Simulation summary

zinc hydroxide (Zn(OH)2) [P21]; rev-vdW-DF2; theoretical energy band gap 2.34 eV
PrPd2Si2(103) slab [I4/mmm]; r²SCAN; surface energy σ 1.27 J/m^2
CdI2-type magnesium iodide; optB86b-vdW; average volume per atom 34.2 Å3/atom; vs experiment: volume = 34.18 Å³/atom (150 K, diffraction)
SrCaLaN2 [P3m1]; r²SCAN; density 4.14 g/cm^3; formation energy ΔEcp relative to the most competing phases 14 meV per atom; cohesive energy (E_coh) 4.55 eV/atom; electronic density of states at the Fermi level N(EF) 0.17 per eV per atom
sodium antimonate (NaSbO3) [Pm-3m]; r²SCAN; conduction-band effective mass 0.18 mₑ
Cs2BeTiO4 [F-43m]; r²SCAN; density 4.92 g/cm^3; cohesive energy (E_coh) 5.32 eV/atom
Cs2BiReO6 [P3m1]; r2SCAN, of the electrons alone, at long wavelengths; refractive index n 1.614; birefringence δ 0.079
mercuric chromate (HgCrO4) [Cmcm]; r2SCAN+rVV10; E_form -1.34 eV/atom
LaAl2Ge2 [P-3m1]; r2SCAN+rVV10; average volume per atom 22.3 Å3/atom; vs experiment: volume = 22.43 Å³/atom (diffraction)
LaTc3Si2 [P6/mmm]; r²SCAN; theoretical energy band gap 0.00 eV
ScTiBe2Ge2 [P63/mmc], element: Ge; a learned potential, harmonic, on a structure that the potential relaxed and DFT didn't; lowest zone-center optical phonon frequency (MLIP, imaginary shown as negative) 96 cm^-1; MLIP highest zone-center phonon frequency without the non-analytical correction 616 cm^-1; phonon ω_min over cell-doubling q (ML potential, < 0 if imaginary) 52 cm^-1; frequency of the most unstable phonon mode with a machine-learned interatomic potential (negative, or 0 if all modes are stable) 0 cm^-1; phonon ω_max (MLIP) 644 cm^-1; first moment of the normalised phonon DOS from a machine-learned potential 296 cm^-1
antimony trifluoride (SbF3) [Pmmn]; HSE06+D3; theoretical Eg (direct) 6.52 eV; density 4.37 g/cm^3; formation energy ΔEcp relative to the most competing phases 46 meV per atom; vs experiment: SbF3 (orthorhombic, Ama2): density = 4.38 g/cm³ (298 K)
SiBr2Cl4 [P1], no spin; r2SCAN+rVV10; average volume per atom 30.2 Å3/atom
Mg2Ru2SiB [F222]; r²SCAN; theoretical energy band gap 0.00 eV
BaNb2WSe6 [P-6]; r²SCAN; average volume per atom 25.7 Å3/atom
SnGeO3 [R-3]; r2SCAN, averaged at 300 K; avg. mh* 0.59 mₑ